DFT results

Formula & Space group & System & measured & Functional & Remark & Volume [Å³ per atom] \\
\hline
Ba3FeSn2O9 & #164 & - & - & DFT-PBEsol & - & 13.4 \\
HfPdNiAl & F-43m & - & - & MS-PBEl & - & 15.0 \\
BF2 & #14 & - & volume 14.07 Å³/atom (diffraction) & rev-vdW-DF2 & doubtful: two programs disagree under rev-vdW-DF2 & 13.0 \\
LiCa2AgCl6 & R3 & at 1.5 GPa & - & DFT-HSE06 & - & 23.9 \\
Sc3IrZn2 & #139 & biaxial ε∥ = -1%, (001) plane & - & DFT-PBEsol & - & 17.1 \\
LaTaO4 & #88 & at a pressure of 5 GPa & LaTaO4 (Cmc21) at ambient pressure: volume 13.63 Å³/atom (diffraction) & PET-OMat-S (machine-learned potential) & - & 13.8 \\
SnFI & #62 & - & - & r2SCAN+rVV10 & doubtful: it relaxed to a cell whose proportions differ from the given one's by over 8% & 26.9 \\
V2MoSi2 & #127 & - & - & DFT-HSE06 & - & 13.2 \\
C3H12AlN & #160 & - & - & r2SCAN+D3(BJ) & - & 9.0 \\
Fe2NiPb & #123 & - & - & PET-OMat-S (machine-learned potential) & - & 14.5 \\
BaPb2P2O8 & #160 & - & - & DFT-PBEsol & - & 13.9 \\
C7H9NO2Se & #1 & +2.4% [001] uniaxial strain & - & r2SCAN+D3(BJ) & doubtful: the cell isn't fully relaxed & 9.8 \\
ordered GaI0.5Br0.5 & #12 & biaxial ε∥ = -0.8%, (001) plane & - & rev-vdW-DF2 & - & 34.6 \\
RePd12 & #204 & - & - & DFT-r2SCAN & - & 15.4 \\
Ba3Sc2ZrO9 & #164 & - & - & DFT-PBEsol & - & 14.4 \\
Ti2NbCu12 & #87 & at a pressure of 10 GPa & - & DFT-PBEsol & - & 11.7 \\
CsLaTi2O6 & P4/mmm & - & - & SevenNet-0 (machine-learned potential) & - & 12.8 \\
Zr2GeSiO8 & #82 & - & - & DFT-r2SCAN & - & 10.2 \\
MgSn5S6 & #12 & - & - & MACE-MPA-0 (machine-learned potential) & - & 24.2 \\
C6H10Cl4N4Sn & #2 & at a pressure of 4 GPa & - & rVV10 & - & 11.2 \\
Na4SrTe2F2 & #123 & at a pressure of 2 GPa & - & rev-vdW-DF2 & - & 26.1 \\
InGa3BAs5 & #160 & at a pressure of 4 GPa & - & PET-OMAD-S (machine-learned potential) & - & 20.8 \\
Hg4Zn2S3Te3 & P3m1 & at 3 GPa & - & SevenNet-0 (machine-learned potential) & - & 27.8 \\
Pb3Nb2ZrO9 & #164 & - & - & r2SCAN+rVV10 & - & 13.6 \\
Hf7AlC2N2 & Pmm2 & - & - & PET-OMat-S (machine-learned potential) & - & 15.5 \\
C3H9ClSn & #11 & at a pressure of 4 GPa & - & r2SCAN+D3(BJ) & - & 9.0 \\
LaLu2Co2B2O3 & #139 & - & - & DFT-PBEsol & - & 12.1 \\
Ge4SSeTe2 & R3m & R3m order with 40% unlike pairs & - & DFT-PBEsol & - & 23.3 \\
MnFeCo3Ni3 & #99 & biaxial ε∥ = +1.2%, (001) plane & - & DFT-PBEsol & - & 10.7 \\
Ta3ZrW2C3 & #156 & - & - & BEEF-vdW & - & 13.9 \\
In5GaAs6 & P3m1 & - & - & DFT-PBEsol & - & 27.3 \\
NiIn2SnO6 & #146 & - & - & HSE12 & - & 11.7 \\